Simulation summary

ZrMoN2 [P-6m2] was studied in DFT-PBE (remark: without LO-TO splitting), where its highest zone-center phonon equals 597 cm⁻¹.

Within PET-OMat-S (machine-learned potential), TaNbP2 [Pc] (remark: without LO-TO splitting) is found to have a highest zone-center phonon of 395 cm⁻¹.

TaSiC2 [P63mc] was studied in PET-OMat-S (machine-learned potential) (remark: without LO-TO splitting), where its highest zone-center phonon equals 714 cm⁻¹.

Within SevenNet-l3i5 (machine-learned potential), TiCuAl4 [Amm2] (remark: without LO-TO splitting) is found to have a highest zone-center phonon of 331 cm⁻¹.

Within DFT-PBE, NbPt2Al3 [Pmc2_1] (remark: without LO-TO splitting) is found to have a highest zone-center phonon of 381 cm⁻¹.

PtPdNi2 [Pmmm] was studied in EAM (force field) (remark: without LO-TO splitting), where its highest zone-center phonon equals 255 cm⁻¹.

Within DFT-PBEsol, Sn2GeSi [R3m] (remark: without LO-TO splitting) is found to have a highest zone-center phonon of 329 cm⁻¹.

Within DFT-PBEsol, Cu2InAlO4 [C2/m] (remark: without LO-TO splitting) is found to have a highest zone-center phonon of 710 cm⁻¹.

Within PET-OMAD-S (machine-learned potential), silver indium telluride [R3m] (remark: without LO-TO splitting) is found to have a highest zone-center phonon of 186 cm⁻¹. As measured, AgInTe2 (I-42d) has a highest zone-centre phonon of 168 cm⁻¹ (far-infrared reflectivity).

Within EAM (force field), CoPtCu [P3m1] (remark: without LO-TO splitting) is found to have a highest zone-center phonon of 262 cm⁻¹.

Within MACE-MPA-0 (machine-learned potential), anti-K2NiF4-type Sr4Sb2O (remark: without LO-TO splitting) is found to have a highest zone-center phonon of 258 cm⁻¹.

Within PBE+D3(BJ), SnPtS2Se2 [C2/m] (remark: without LO-TO splitting) is found to have a highest zone-center phonon of 316 cm⁻¹.

Within SevenNet-l3i5 (machine-learned potential), PtNiAl3 [P3m1] (remark: without LO-TO splitting) is found to have a highest zone-center phonon of 357 cm⁻¹.

Mn2ZnAl [P4/mmm] was studied in PET-OMat-S (machine-learned potential) (remark: without LO-TO splitting), where its highest zone-center phonon equals 311 cm⁻¹.

Pb5Se4Te [C2/m] was studied in PET-OMat-S (machine-learned potential) (remark: without LO-TO splitting), where its highest zone-center phonon equals 128 cm⁻¹.

Ta2BP [R-3m] was studied in SevenNet-l3i5 (machine-learned potential) (remark: without LO-TO splitting), where its highest zone-center phonon equals 577 cm⁻¹.

Hg5STe4 [Imm2] was studied in Stillinger-Weber (force field) (remark: without LO-TO splitting), where its highest zone-center phonon equals 326 cm⁻¹.

Within PBE+D3(BJ), Sn2GeSe6 [P-31m] (remark: without LO-TO splitting) is found to have a highest zone-center phonon of 256 cm⁻¹.

In2GaSb3 [P3m1] was studied in PET-OMAD-S (machine-learned potential) (remark: without LO-TO splitting), where its highest zone-center phonon equals 201 cm⁻¹.

In3Se2S [Cm] was studied in PET-MAD-S 1.6+D3(BJ) (machine-learned potential) (remark: without LO-TO splitting), where its highest zone-center phonon equals 305 cm⁻¹.

Ni2GeSi [Pmn2_1] was studied in SevenNet-0 (machine-learned potential) (remark: without LO-TO splitting), where its highest zone-center phonon equals 339 cm⁻¹.

MoGeSi [I4mm] was studied in DFT-PBEsol (remark: without LO-TO splitting), where its highest zone-center phonon equals 362 cm⁻¹.

In2PSb [P3m1] was studied in MACE-MPA-0 (machine-learned potential) (remark: without LO-TO splitting), where its highest zone-center phonon equals 283 cm⁻¹.

ZrSnS4 [P2/m] was studied in PBE+D3(BJ) (remark: without LO-TO splitting), where its highest zone-center phonon equals 328 cm⁻¹.

BeZn3S3Se [R3m] was studied in PET-MAD-S 1.6 (machine-learned potential) (remark: without LO-TO splitting), where its highest zone-center phonon equals 609 cm⁻¹.

Within DFT-PBE, Al4P2AsSb [R3m] (remark: without LO-TO splitting) is found to have a highest zone-center phonon of 423 cm⁻¹.

Within DFT (LDA), Zr2N2ClBr [R3m] (remark: without LO-TO splitting) is found to have a highest zone-center phonon of 620 cm⁻¹.

Ru2PSb [Pmn21] was studied in MACE-MPA-0 (machine-learned potential) (remark: without LO-TO splitting), where its highest zone-center phonon equals 328 cm⁻¹.

InGa3As3Sb [Cm] was studied in DFT-PBEsol (remark: without LO-TO splitting), where its highest zone-center phonon equals 259 cm⁻¹.

Within PET-OMAD-S (machine-learned potential), Ti2CSi [P2_1/m] (remark: without LO-TO splitting) is found to have a highest zone-center phonon of 656 cm⁻¹.

BiSb3Se3Te3 [Pm] was studied in PET-MAD-S 1.6+D3(BJ) (machine-learned potential) (remark: without LO-TO splitting), where its highest zone-center phonon equals 184 cm⁻¹.

Within PET-OMAD-S (machine-learned potential), Hg4ZnSe5 [R3m] (remark: without LO-TO splitting) is found to have a highest zone-center phonon of 215 cm⁻¹.